{"compound": "SnGeSi₄", "space_group": "P3m1", "method": "DFT (r2SCAN)", "remark": "without LO-TO splitting", "highest zone-center phonon [cm⁻¹]": 492}
{"compound": "ScMgNO", "space_group": "P4/mmm", "system": "at 5 GPa", "method": "DFT-PBEsol", "remark": "without LO-TO splitting", "highest zone-center phonon [cm⁻¹]": 558}
{"compound": "Li₂H₆PtO₆", "space_group": "P-3", "system": "-2.25% biaxial strain in the (0001) plane", "method": "rVV10", "remark": "without LO-TO splitting", "highest zone-center phonon [cm⁻¹]": 3411}
{"compound": "VRb₂AgO₄", "space_group": "I-42m", "system": "at 2.5 GPa", "method": "DFT-PBEsol", "remark": "without LO-TO splitting", "highest zone-center phonon [cm⁻¹]": 805}
{"compound": "NiPd₂Sc₃", "space_group": "P4/mmm", "method": "DFT-PBEsol", "remark": "without LO-TO splitting", "highest zone-center phonon [cm⁻¹]": 264}
{"compound": "Mg4AlSn", "space_group": "P4/mmm", "method": "DFT-PBEsol", "remark": "without LO-TO splitting", "highest zone-center phonon [cm⁻¹]": 274}
{"compound": "MgNaBO₃", "space_group": "P-1", "method": "SevenNet-0 (machine-learned potential)", "remark": "without LO-TO splitting", "highest zone-center phonon [cm⁻¹]": 1243}
{"compound": "lime (CaO)", "system": "-1.6% uniaxial strain along [110]", "method": "DFT (r2SCAN)", "remark": "without LO-TO splitting", "highest zone-center phonon [cm⁻¹]": 299, "measured": "unstrained CaO (Fm-3m): highest zone-centre phonon 311 cm⁻¹"}